Computed values

- trigonal Al₂Ti₃HfC₂ (P3m1): r2SCAN+rVV10 (remark: doubtful: it includes the strain energy of another functional's geometry) formation energy -0.80 eV/atom
- trigonal NbSi₂C₃ (P3m1): rev-vdW-DF2 (remark: doubtful: it includes the strain energy of another functional's geometry) formation energy 0.01 eV/atom
- monoclinic Ge₂Bi₂SeTe₄ (Cm): MACE-MPA-0 (machine-learned potential) formation energy -0.16 eV/atom
- WHfS2Se2 (P3m1): r²SCAN (remark: doubtful: it includes the strain energy of another functional's geometry) formation energy -1.04 eV/atom
- monoclinic AlGa₂InO₆ (Cm): GGA-PBEsol (remark: doubtful: it includes the strain energy of another functional's geometry) formation energy -2.07 eV/atom
- monoclinic In₂CuAuO₄ (C2/m): vdW-DF (remark: doubtful: it includes the strain energy of another functional's geometry) formation energy -1.09 eV/atom
- Nb3Si (Pm-3m): r²SCAN formation energy -0.28 eV/atom
- orthorhombic AlFeCo₂ (Cmmm), 67% unlike-species pairs, Cmmm ordering: GGA-PBE (remark: doubtful: it includes the strain energy of another functional's geometry) formation energy -0.33 eV/atom [experiment: AlFeCo2 (alloy, Pm-3m): formation enthalpy -90 kJ/mol (298 K, high-temperature direct synthesis calorimetry)]
- FePtNi6 (Pmm2): GGA-PBEsol formation energy -0.05 eV/atom
- monoclinic AlWB₃ (Cm): SevenNet-0 (machine-learned potential) formation energy -0.23 eV/atom
- tetragonal ordered CsI₀.₅Br₀.₅ (P4/mmm): RPBE (remark: doubtful: it includes the strain energy of another functional's geometry) formation energy -1.63 eV/atom
- tetragonal Zr₃Hf₄C₃N₄ (I4mm): LDA (remark: doubtful: it includes the strain energy of another functional's geometry) formation energy -1.70 eV/atom
- PCl3 (P63): rev-vdW-DF2 formation energy -0.82 eV/atom
- rhombohedral TaLi₂AsO₆ (R3̄): LDA (remark: doubtful: it includes the strain energy of another functional's geometry) formation energy -2.46 eV/atom
- hexagonal epsilon-NbN, initial structure: P63/mmc: GGA-PBEsol (remark: doubtful: it includes the strain energy of another functional's geometry) formation energy -1.18 eV/atom [experiment: NbN (phase not stated): formation enthalpy -236.4 kJ/mol (298.15 K)]
- tetragonal AlTiSc₂O₆ (P4/mmm): r²SCAN formation energy -3.08 eV/atom
- rhombohedral Zr₂Hf₂C₃N (R3m): LDA formation energy -1.42 eV/atom
- tetragonal WSO₆ (P4/mmm): GGA-PBE formation energy -0.88 eV/atom
- tetragonal AlGa₄P₂As₃ (I4̄m2): GGA-PBEsol formation energy -0.37 eV/atom
- TaSiC2 (P3m1): MACE-MPA-0 (machine-learned potential) formation energy -0.08 eV/atom
- hexagonal ReMoTe₄ (P6̄m2): PBE+D3(BJ) formation energy -0.04 eV/atom
- trigonal Al₂GaIn₃N₆ (P3m1), 0% unlike-species pairs, P3m1 ordering: PBE+D3 (remark: doubtful: it includes the strain energy of another functional's geometry) formation energy -0.60 eV/atom
- hexagonal MgSnSe₂ (P6̄m2): rev-vdW-DF2 (remark: doubtful: it includes the strain energy of another functional's geometry) formation energy -0.62 eV/atom
- trigonal NbSi₄C₃Ge₂ (P3m1): MACE-MPA-0 (machine-learned potential) formation energy 0.03 eV/atom